{"compound": "monoclinic SiSe2", "space_group": "C2/c", "method": "GGA-PBEsol", "calculated energy gap [eV]": 0.84, "expt.": "SiSe2 (phase not stated): band gap = 2.4 eV"}
{"compound": "tetragonal AmNTe", "space_group": "P4/nmm", "method": "rVV10", "calculated energy gap [eV]": 0.00}
{"compound": "orthorhombic Pb5STe2Se2", "space_group": "Imm2", "system": "+0.5% uniaxial strain along [010]", "method": "HSE", "calculated energy gap [eV]": 0.78}
{"compound": "orthorhombic Cd4Rh3Ru3Cr2", "space_group": "Pmmm", "method": "GGA-PBEsol", "calculated energy gap [eV]": 0.00}
{"compound": "monoclinic PbGe2H6", "space_group": "C2/m", "method": "HSE03", "calculated energy gap [eV]": 0.33}
{"compound": "orthorhombic NbLu3O7", "space_group": "Pnma", "method": "HSEsol", "calculated energy gap [eV]": 4.53, "expt.": "NbLu3O7 (alloy, Fm-3m): band gap = 3.8 eV (absorption edge in optical transmission)"}
{"compound": "Ge2Bi2Se5", "system": "atomically thin sheet, -0.5% biaxial strain in its plane", "method": "HSE", "calculated energy gap [eV]": 1.10}
{"compound": "tetragonal CdCuAgSiTe4", "space_group": "I-4", "system": "+0.8% biaxial strain in the (001) plane", "method": "LDA", "calculated energy gap [eV]": 0.23}
{"compound": "NiCdF6", "space_group": "R-3", "system": "+2% uniaxial strain along [0001], other dimensions held", "method": "GGA-PBEsol", "calculated energy gap [eV]": 1.31}
{"compound": "monoclinic Bi3As5Te6", "space_group": "Pm", "system": "+2% biaxial strain in the (001) plane", "method": "HSE12", "calculated energy gap [eV]": 0.00}
{"compound": "trigonal SrSiVSbO8", "space_group": "P3", "method": "LDA+U", "calculated energy gap [eV]": 2.72}
{"compound": "monoclinic SbAlCl6", "space_group": "C2/m", "method": "GW (G0W0@r²SCAN)", "calculated energy gap [eV]": 6.09}
{"compound": "Pb4GeS2Se3", "space_group": "R-3m", "system": "-1% biaxial strain in the (11-20) plane", "method": "r²SCAN", "calculated energy gap [eV]": 0.40}
{"compound": "orthorhombic Al3Rh5", "space_group": "Cmmm", "system": "+1% biaxial strain in the (001) plane, other dimensions held", "method": "GGA-PBEsol", "calculated energy gap [eV]": 0.00}
{"compound": "Ca4ZnCu5Al2", "space_group": "Amm2", "method": "GGA-PBEsol", "calculated energy gap [eV]": 0.00}
{"compound": "orthorhombic GeH3Cl", "space_group": "Cmc21", "system": "at 1 GPa", "method": "GLLB-SC", "calculated energy gap [eV]": 7.66}
{"compound": "monoclinic Bi3Ca3As2PS3", "space_group": "Cm", "method": "r²SCAN", "calculated energy gap [eV]": 1.28}
{"compound": "hexagonal AlLiO2", "space_group": "P63/mmc", "method": "HSE", "calculated energy gap [eV]": 5.65}
{"compound": "rhombohedral Sn3CdTe4", "space_group": "R-3m", "method": "GGA-PBEsol", "calculated energy gap [eV]": 0.00, "expt.": "Sn3CdTe4 (rock salt, Fm-3m): optical gap = 0.8 eV (film, direct, optical transmittance)"}
{"compound": "monoclinic TiCdSi2O7", "space_group": "C2", "system": "on the lattice of CdZrSi2O7", "method": "M08-SO", "calculated energy gap [eV]": 7.69}
{"compound": "tetragonal Cu2LuO4", "space_group": "I41/a", "system": "+2% uniaxial strain along [001]", "method": "PBEsol+DMFT", "calculated energy gap [eV]": 0.00}
{"compound": "trigonal Hf9Mg2CaC3", "space_group": "P-3m1", "method": "r²SCAN", "calculated energy gap [eV]": 0.00}
{"compound": "monoclinic C5H12N2S", "space_group": "P21/c", "system": "at 1 GPa", "method": "r²SCAN+D3(BJ)", "calculated energy gap [eV]": 4.19}
{"compound": "rhombohedral ZrNa2SeO6", "space_group": "R-3", "method": "GLLB-SC", "calculated energy gap [eV]": 4.06}
{"compound": "orthorhombic GaAg3Sr4", "space_group": "Pmm2", "method": "LDA", "calculated energy gap [eV]": 0.00}
{"compound": "Ir4CuNi3", "space_group": "P-1", "method": "GGA-PBEsol", "calculated energy gap [eV]": 0.00}
{"compound": "NbAs", "space_group": "I41md", "system": "-2.25% uniaxial strain along [110]", "method": "r²SCAN", "calculated energy gap [eV]": 0.00, "expt.": "unstrained NbAs (I41md): band gap = 0 eV (a metal, no gap)"}
{"compound": "trigonal Na3Cs3Sb2", "space_group": "P3m1", "system": "on the lattice of Cs3Na3Bi2", "method": "HSE", "calculated energy gap [eV]": 0.53}
{"compound": "monoclinic C18H16O4S2", "space_group": "P21/c", "system": "at 2 GPa", "method": "M11", "calculated energy gap [eV]": 8.07}
{"compound": "cubic TaZrSr2O6", "space_group": "Fm-3m", "system": "on the lattice of Ba2ZrTaO6", "method": "HSEsol+SOC", "calculated energy gap [eV]": 0.00}
{"compound": "rhombohedral MoKBr6", "space_group": "R-3m", "system": "on the lattice of RbMoBr6", "method": "r²SCAN", "calculated energy gap [eV]": 0.16}
{"compound": "rhombohedral W2S3Se", "space_group": "R3m", "system": "R3m order with 15% unlike pairs", "method": "rVV10", "calculated energy gap [eV]": 0.88}